Computed values

nickel disilicide (Fm-3m), -2.25% [110] uniaxial strain, lateral dimensions fixed; r2SCAN meta-GGA; density of states within about 0.2 eV of the Fermi energy 0.275 states/eV per atom; mean carrier speed at the Fermi energy 6.516 10⁵ m/s
W3ZrN4 (P3m1); DFT (PBE); density of states within about 0.2 eV of the Fermi energy 0.603 states/eV per atom
Ca3Sr (Pm-3m); PBEsol+SOC (remark: doubtful); density of states within about 0.2 eV of the Fermi energy 1.311 states/eV per atom; mean carrier speed at the Fermi energy 3.248 10⁵ m/s
WMoCSi (P3m1), (0001) biaxial strain, ε = +2%; r2SCAN meta-GGA; density of states within about 0.2 eV of the Fermi energy 0.319 states/eV per atom; mean carrier speed at the Fermi energy 4.481 10⁵ m/s; energy relative to the unstrained structure 14.67 meV atom⁻¹; half-trace of the in-plane stress tensor (compression negative) 9.000 GPa
LiCu6Cd (P4/mmm); DFT (PBEsol); density of states within about 0.2 eV of the Fermi energy 0.317 states/eV per atom
LuVO3 (Imma); DFT (PBE); density of states within about 0.2 eV of the Fermi energy 0.528 states/eV per atom; spin polarisation near the Fermi level 99.89 %; largest local spin magnetic moment μ_spin 1.792 μ_B; vs observed: LuVO3 (Pnma): ordered moment 1.2 μB (single crystal, for V, single-crystal neutron diffraction and spherical neutron polarimetry)
Sr3Ca3Au2ZnHg (Amm2), (001) biaxial strain, ε∥ = +2.4%, ε⊥ = 0; DFT-LDA (remark: doubtful); density of states within about 0.2 eV of the Fermi energy 0.571 states/eV per atom
HfNi5 (F-43m), uniaxial strain ∥ [110]: -3%; DFT (PBE); density of states within about 0.2 eV of the Fermi energy 1.120 states/eV per atom; energy relative to the unstrained structure 9.092 meV atom⁻¹; uniaxial stress (tension positive) -7.782 GPa
ordered Sn0.375Ge0.625 (Pm), (001) biaxial strain, ε = +1%; RPBE; density of states within about 0.2 eV of the Fermi energy 0.142 states/eV per atom; energy relative to the unstrained structure 1.636 meV atom⁻¹; half-trace of the in-plane stress tensor (compression negative) 0.878 GPa
Ta3W4Ag (Pm), at p = 5 GPa; DFT (PBE); density of states within about 0.2 eV of the Fermi energy 0.702 states/eV per atom
ZrSnSe2Te2, freestanding sheet, +4.8% uniaxial strain along the shortest lattice vector; DFT (PBE); density of states within about 0.2 eV of the Fermi energy 0.330 states/eV per atom
PtCo2Ni (P3m1), -2.4% uniaxial strain along [1-100]; DFT-LDA; density of states within about 0.2 eV of the Fermi energy 0.893 states/eV per atom; mean carrier speed at the Fermi energy 3.546 10⁵ m/s; spin polarisation near the Fermi level -57.56 %; largest local spin magnetic moment μ_spin 1.713 μ_B